Compound, Symmetry, System, experiment, Functional, Volume [Å³ per atom]
triclinic NiAl3, P-1, -, -, LDA, 13
tetragonal InB3P2Sb2, P-4m2, -, -, PET-OMat-S (machine-learned potential), 18
trigonal RbLiZnO2, P3m1, -, -, PBEsol, 13
tetragonal Ni2GaAl, P4/mmm, -, -, PET-OMAD-S (machine-learned potential), 12
monoclinic NaAuS3, C2/c, -, -, HSEsol, 24
orthorhombic CdHg3SeTe3, Amm2, -, -, r2SCAN, 34
monoclinic YTeF, C2/m, -, -, PET-MAD-S 1.6 (machine-learned potential), 24
trigonal W3Rh2Pt, P3m1, -, -, PBEsol, 15
hexagonal AgCuGa2O4, P-6m2, biaxially strained by -3.6% in the (0001) plane, -, LDA+U, 10
rhombohedral Na2LiAg3C6, R32, -, -, vdW-DF2, 21
hexagonal CaCd5, P6/mmm, -, -, PBEsol+SOC, 23
tetragonal CaCu2P4, I4/mmm, -, -, vdW-DF3-opt1, 18
tetragonal AuInI4, I-4, -, -, PBEsol+D3, 36
tetragonal V2ZnPd5, I4/mmm, -, -, SevenNet-l3i5 (machine-learned potential), 15
ZrCuSiAs-type LaZnAsO, P4/nmm, -, -, PET-MAD-S 1.6 (machine-learned potential), 19
CdZnSeTe, P3m1, -1.5% biaxial strain in the (0001) plane, -, B3LYP, 30
rhombohedral BaPdCuGa, R3m, biaxially strained by -1.5% in the (0001) plane, -, PET-OMAD-S (machine-learned potential), 22
Ca3Cd2Se4Te, Cm, -, -, PBEsol, 26
tetragonal Ti2RuZn, P4/mmm, -, -, HSE06, 15
orthorhombic Ni2Al, Cmc21, at 5 gigapascals, -, EAM (force field), 11
monoclinic SiGeO4, P2/c, -, -, PBEsol, 8
NiAlGe, F-43m, at 4 GPa, -, HSE06, 14
orthorhombic Ga2Al3N3As2, Imm2, -, -, TM, 15
orthorhombic Zn2GaNO2, Cmc21, -, -, PBEsol, 12
tetragonal Sc5Co4Ni, P4/mmm, -, -, SevenNet-l3i5 (machine-learned potential), 15
monoclinic Ga3AlP3N, Pm, -, -, PBEsol, 17
orthorhombic RbAgH2Br4, I222, -, -, r2SCAN, 28
C49-TiSi2, -, biaxially strained by -1% in the (100) plane, unstrained TiSi2 (Fddd): volume 14.14 Å³/atom (diffraction), SevenNet-0 (machine-learned potential), 14
rhombohedral Al3B2N5, R3m, -, -, PBEsol, 9
rhombohedral ScInO3, R-3, -, -, PBEsol, 12
cubic MgLa2Al, Fm-3m, -, -, AM05, 28
hexagonal Pt2Si, P-62m, -, Pt2Si (I4/mmm): volume 15.49 Å³/atom (diffraction), rMS-RPBEl, 14